At the r2SCAN+U level, Au3Cr2F12 in P-31m, #162 shows an atomic volume of 21.6 A^3/atom. At the r2SCAN+rVV10 level, NbNBr in Pmmn, #59 shows an atomic volume of 19.3 A^3/atom. According to PBE, Cd2CrO4 in Fd-3m, #227 has an atomic volume of 13.7 A^3/atom. At the r2SCAN level, CeMg5Ru4 in P4/m shows an atomic volume of 16.7 A^3/atom. At the HSE06 level, BaW2O7 in R-3m shows an atomic volume of 30.6 A^3/atom. At the r2SCAN+rVV10 level, KBa4BiP2 in C2/c, #15 (NM calculation) shows an atomic volume of 38.6 A^3/atom. At the r2SCAN+rVV10 level, NdPdSb2 in P4/nmm, #129 shows an atomic volume of 24.6 A^3/atom. Experimentally, NdPdSb2 (P4/nmm) has a volume of 23.91 Å³/atom (diffraction). According to r2SCAN, Mg2NI in P21/c, #14 has an atomic volume of 22.9 A^3/atom. According to r2SCAN, Li2SiF6 in P42/m has an atomic volume of 11.1 A^3/atom. According to r2SCAN+rVV10, Cs2PtBi2 in Cmmm, #65 (NM calculation) has an atomic volume of 39.5 A^3/atom. At the r2SCAN+U+rVV10 level, SrLaV2O6 in I-4 shows an atomic volume of 11.6 A^3/atom. According to r2SCAN, Li2Co3S4 in C2/c, #15 has an atomic volume of 18.4 A^3/atom. At the r2SCAN level, Ho2S3 (holmium(III) sulfide) in P6322, #182 shows an atomic volume of 24.9 A^3/atom. According to r2SCAN, Sr3Yb2F10 in I4/mmm, #139 has an atomic volume of 15.4 A^3/atom. According to r2SCAN+U, orthorhombic calcium titanate has an atomic volume of 11.2 A^3/atom. Experiment gives it a volume of 11.17 Å³/atom (diffraction). At the r2SCAN level, Cr3F8 in P2 shows an atomic volume of 13.4 A^3/atom. According to r2SCAN, KH4BO4 in I41/a has an atomic volume of 9.5 A^3/atom. At the r2SCAN+rVV10 level, Sb8Te9 in R-3m shows an atomic volume of 32.5 A^3/atom. When it is measured, the volume is 31.85 Å³/atom (293 K, diffraction). At the r2SCAN level, MnAsO4 (manganese(III) arsenate) in I41md, #109 shows an atomic volume of 9.8 A^3/atom. Measurements on MnAsO4 (P21/c) find a volume of 11.89 Å³/atom (293 K, diffraction). At the PBE level, TaMo2Ge3Si3 in P4/nmm, #129 shows an atomic volume of 14.8 A^3/atom. According to r2SCAN, CuAu7 in R3m has an atomic volume of 17.1 A^3/atom. At the r2SCAN+rVV10 level, Sc3TcPt2Sb3 in Imm2, #44 shows an atomic volume of 21.3 A^3/atom. At the r2SCAN level, MoAs2P2 in C2/c, #15 shows an atomic volume of 18.0 A^3/atom. At the r2SCAN level, K3TaTe4 in I-43m, #217 shows an atomic volume of 39.5 A^3/atom.